{"compound": "SrPbO2", "space_group": "C2/c", "method": "r²SCAN", "mean atomic volume [Å³/atom]": 17.8}
{"compound": "MgTaIr2", "space_group": "Fm-3m", "method": "r²SCAN", "mean atomic volume [Å³/atom]": 15.5}
{"compound": "Bi3AsSe3", "space_group": "P2_1/m", "method": "r2SCAN+rVV10", "mean atomic volume [Å³/atom]": 29.7}
{"compound": "PbAl2O4", "space_group": "Ama2", "method": "r²SCAN", "mean atomic volume [Å³/atom]": 14.2, "observed": "volume = 14.14 Å³/atom (diffraction)"}
{"compound": "BaZrTe3", "space_group": "Pnma", "method": "r2SCAN+rVV10", "mean atomic volume [Å³/atom]": 33.5}
{"compound": "AlZr4N3", "space_group": "P6_3/mmc", "system": "spin polarization neglected", "method": "r²SCAN", "mean atomic volume [Å³/atom]": 14.2}
{"compound": "defect chalcopyrite ZnGa2Te4", "method": "r²SCAN", "mean atomic volume [Å³/atom]": 30.8}
{"compound": "ZrB12", "space_group": "Fm-3m", "method": "r2SCAN+rVV10", "mean atomic volume [Å³/atom]": 7.8, "observed": "volume = 7.81 Å³/atom (140 K, diffraction)"}
{"compound": "PtSO4", "space_group": "C2/c", "method": "r²SCAN", "mean atomic volume [Å³/atom]": 14.4}
{"compound": "Ag2CdSiS4", "space_group": "Pmn21", "method": "r²SCAN", "mean atomic volume [Å³/atom]": 22.2}
{"compound": "BaV10O17", "space_group": "C2/c", "method": "r2SCAN+U", "mean atomic volume [Å³/atom]": 10.8}
{"compound": "1T-RhTe2", "space_group": "P-3m1", "method": "rev-vdW-DF2", "mean atomic volume [Å³/atom]": 24.2, "observed": "RhTe2 (Pa-3): volume = 22.27 Å³/atom (diffraction)"}
{"compound": "InGa7Si8O28", "space_group": "P1", "method": "r²SCAN", "mean atomic volume [Å³/atom]": 11.1}
{"compound": "Na2HgTe2", "space_group": "Ibam", "method": "optB86b-vdW", "mean atomic volume [Å³/atom]": 30.9}
{"compound": "Si53C", "space_group": "F-43m", "method": "HSE06", "mean atomic volume [Å³/atom]": 19.7}
{"compound": "TiNbAl6", "space_group": "P4/mmm", "method": "r²SCAN", "mean atomic volume [Å³/atom]": 15.7}
{"compound": "HfTe2", "space_group": "P-3m1", "method": "vdW-DF-cx", "mean atomic volume [Å³/atom]": 29.0}
{"compound": "CsAuSe2", "space_group": "P4/mbm", "method": "r²SCAN", "mean atomic volume [Å³/atom]": 32.9}
{"compound": "orthorhombic Ti3Sn", "method": "r²SCAN", "mean atomic volume [Å³/atom]": 18.1}
{"compound": "TmCuS2", "space_group": "Pnma", "method": "r2SCAN+rVV10", "mean atomic volume [Å³/atom]": 19.7, "observed": "volume = 20.40 Å³/atom (diffraction)"}
{"compound": "ordered Sr0.5Ca0.5O", "space_group": "R-3m", "method": "HSE06", "mean atomic volume [Å³/atom]": 15.4}
{"compound": "CdMn15O4F24", "space_group": "Cm", "method": "r2SCAN+U", "mean atomic volume [Å³/atom]": 12.2}
{"compound": "ordered ZnTe0.5S0.5", "space_group": "Cm", "method": "r²SCAN", "mean atomic volume [Å³/atom]": 23.7}
{"compound": "Gd2Zn17", "space_group": "R-3m", "method": "r²SCAN", "mean atomic volume [Å³/atom]": 15.6, "observed": "volume = 16.19 Å³/atom (diffraction)"}